First-principles data

* Pt8Cu (I4/mmm): PBEsol lowest zone-center optical phonon frequency (negative if imaginary) 97.38 cm^-1
* AuCu4Sn3 (Pmm2): PBEsol volume per atom 17.7 Å³/atom
* Fr2MoOI5 (I4mm), -1.5% uniaxial strain along [110]: r2SCANh (remark: not the ground state) volume per atom 44.0 Å³/atom
* Sc2RuIn (P4/mmm): PET-OMAD-S (machine-learned potential) volume per atom 18.7 Å³/atom [measured: volume = 19.23 Å³/atom (293 K, diffraction)]
* CdZn3Te4 (P-43m), on the lattice of PbZn3Te4: r2SCAN lowest zone-center optical phonon frequency (negative if imaginary) 50.85 cm^-1
* Cs3RbAu2P2 (Pm): PBEsol mh* (harmonic average over directions) 0.906 mₑ, Voigt–Reuss–Hill shear modulus 6.94 GPa, Young's modulus (Voigt–Reuss–Hill average) 18.63 GPa, νH 0.342, longitudinal sound velocity vl (polycrystalline) 2.197 km s⁻¹
* LaYAg2Te4 (P21): HISS volume per atom 31.7 Å³/atom
* ordered Cd0.25Zn0.75O (R3m), ε_biax = -2.4% in the (11-20) plane, all other strains zero: Hartree-Fock calculated lowest direct bandgap 10.02 eV [measured: Cd0.25Zn0.75O (alloy, P63mc): band gap = 2.46 eV (film, near-band-edge luminescence)]